DFT results

Compound & Space group & System & Method & Remark & Result & experimental value \\
\hline
ZnSe & - & - & GW (G₀W₀@PBE) & - & computed band-gap energy 2.60 eV & band gap 2.7 eV (bulk) \\
PtIr$_2$Al$_6$ & Pmmm, #47 & under biaxial strain of -0.5% in the (001) plane & PBE & - & density of electronic states g(E) within roughly 0.2 eV on either side of the Fermi level 0.388 states/eV per atom & - \\
TiCu & C2/m, #12 & - & LDA & - & density of electronic states g(E) within roughly 0.2 eV on either side of the Fermi level 1.389 states/eV per atom; highest spin magnetic moment among all atomic sites 0.001 Bohr magnetons & - \\
ordered Mg$_{0.5}$Zn$_{0.5}$O & R3m, #160 & - & MACE-MPA-0 (machine-learned potential) & - & min. optical phonon freq. at Γ (imag. as negative) 118.1 cm⁻¹ & - \\
NiPb$_3$P$_4$ & I$\bar{4}$2m, #121 & under biaxial strain of -1% in the (100) plane & MACE-MPA-0 (machine-learned potential) & - & volume 26.0 A^3/atom & - \\
ordered Bi$_2$S$_{1.5}$Te$_{1.5}$ & C2/m, #12 & - & PBE+D3(BJ) & - & volume 30.3 A^3/atom & - \\
ScPtNiSi$_2$ & I4mm, #107 & - & MACE-MPA-0 (machine-learned potential) & - & B$_0$ 136 GPa & - \\
SbNbS$_4$ & P$\bar{6}$m2, #187 & under biaxial strain of +1% in the (0001) plane & PBE+D3(BJ) & - & min. optical phonon freq. at Γ (imag. as negative) 24.25 cm⁻¹ & - \\
Ba2CdHgSe4 & Pmn21 & - & MACE-MPA-0 (machine-learned potential) & without LO-TO splitting & ω$_{max}$(Γ) 190 cm⁻¹ & - \\
GeSiO$_3$ & Pm$\bar{3}$m, #221 & - & MACE-MPA-0 (machine-learned potential) & - & formation energy per atom -1.82 eV atom⁻¹ & - \\
Nb & - & pressurized to 9 GPa & PW91 & - & density of electronic states g(E) within roughly 0.2 eV on either side of the Fermi level 1.432 states/eV per atom; Fermi velocity averaged over the Fermi surface 5.884 10⁵ m/s; direction-averaged ω$_p$ 9.837 eV; orientationally averaged ρλ figure of merit 3.688 10⁻¹⁶ Ω m² & Nb (Im-3m) at ambient pressure: plasma energy 7.21 eV (from infrared Drude fit, optical), product of resistivity and mean free path 3.7 10⁻¹⁶ Ω m² (the empirical constant of Goodman and Kuhn) \\
chalcopyrite MgSiN2 & I-42d & -2.4% biaxial strain in the (001) plane & LDA & - & volume 10.2 A^3/atom & - \\
BaSiO$_3$ & Amm2, #38 & (001) plane strained biaxially by +2%, remaining dimensions unchanged & PBEsol & - & average of the two in-plane principal stresses (tension taken as positive) 5.099 GPa & - \\
Li$_6$PBi & P$\bar{6}$m2, #187 & under biaxial strain of -1.5% in the (0001) plane & PBE & without LO-TO splitting & ω$_{max}$(Γ) 473 cm⁻¹ & - \\
MnTe & P6$_3$/mmc, #194 & - & MACE-MPA-0 (machine-learned potential) & not the ground state & volume 23.9 A^3/atom & MnTe (Fm-3m): volume 26.73 Å³/atom (diffraction) \\
Rb$_2$OsCl$_3$Br$_3$ & Fmm2, #42 & - & PBEsol & - & magnetic moment per atom 0.22 Bohr magnetons per atom & - \\
PtCu$_3$ & Pm$\bar{3}$m, #221 & pressurized to 5 GPa & revPBE & - & volume 12.8 A^3/atom & - \\
Ni2Bi2S3Se3 & R3 & - & rev-vdW-DF2 & - & computed band-gap energy 0.00 eV & - \\
WCr$_3$O$_8$ & Pm, #6 & under biaxial strain of -0.5% in the (001) plane & MACE-MPA-0 (machine-learned potential) & - & energy difference ΔE with respect to the unstrained lattice 0.332 meV atom⁻¹; average of the two in-plane principal stresses (tension taken as positive) -0.920 GPa & - \\
In$_2$GaYN$_4$ & Pm, #6 & uniaxial [001] strain of -2% & LDA & - & computed E$_g$^dir 0.795 eV & - \\
Ru3Rh & Pm-3m & - & PET-OMat-S (machine-learned potential) & without LO-TO splitting & ω$_{max}$(Γ) 169 cm⁻¹ & - \\
BiInSb$_2$Te$_6$ & R3m, #160 & pressurized to 0.5 GPa & PBE+D3(BJ) & - & N(E$_F$) 0.026 states/eV per atom & - \\
Ag$_7$In$_3$ & P3m1, #156 & under biaxial strain of -0.75% in the (0001) plane & LDA (VWN) & - & density of electronic states g(E) within roughly 0.2 eV on either side of the Fermi level 0.329 states/eV per atom & - \\
ScCu3In2O6 & C2/m & - & MACE-MPA-0 (machine-learned potential) & - & B$_0$ 115 GPa & - \\
ordered Ga$_{0.75}$Al$_{0.25}$P$_{0.875}$As$_{0.125}$ & P3m1, #156 & under biaxial strain of +1.5% in the (0001) plane & r²SCAN & - & a 3.922 Å; cell length c 25.35 Å; density 3.757 g/cc; mean nearest-neighbour (NN) spacing 2.379 Å; min. P–1NN distance 2.374 Å; first-shell P bond distance (max.) 2.394 Å & - \\
Zn4SSe2Te & P3m1 & - & GLLB-SC & - & computed band-gap energy 0.95 eV & - \\
MgZn$_2$O$_3$ & P6$_3$mc, #186 & pressurized to 6 GPa & PBEsol & - & hole effective mass (harmonic mean over directions) 0.678 mₑ & - \\
ordered NbS$_{0.25}$Se$_{1.75}$ & P3m1, #156 & under biaxial strain of -1% in the (0001) plane & PBE+D3(BJ) & - & energy difference ΔE with respect to the unstrained lattice 3.008 meV atom⁻¹; average of the two in-plane principal stresses (tension taken as positive) -2.042 GPa & - \\
In$_2$Ga$_3$YN$_6$ & P3m1, #156 & (0001) plane strained biaxially by +1.5%, remaining dimensions unchanged & PBEsol & - & energy difference ΔE with respect to the unstrained lattice 5.840 meV atom⁻¹; average of the two in-plane principal stresses (tension taken as positive) 4.575 GPa & - \\
Cd4SeTe3 & Pmm2 & - & r²SCAN & - & density 5.635 g/cc; mean nearest-neighbour (NN) spacing 2.753 Å; a 4.568 Å; unit-cell parameter b 9.142 Å; cell length c 6.432 Å; min. NN distance for Cd 2.678 Å & - \\
Sr$_4$SiIBr$_3$ & P$\bar{4}$3m, #215 & - & PBE0@PBE & - & computed band-gap energy 1.33 eV & - \\
zinc blende GaN & - & under biaxial strain of +2.4% in the (110) plane & Tersoff (force field) & without LO-TO splitting & ω$_{max}$(Γ) 760 cm⁻¹ & unstrained GaN (F-43m): highest zone-centre phonon 552 cm⁻¹ \\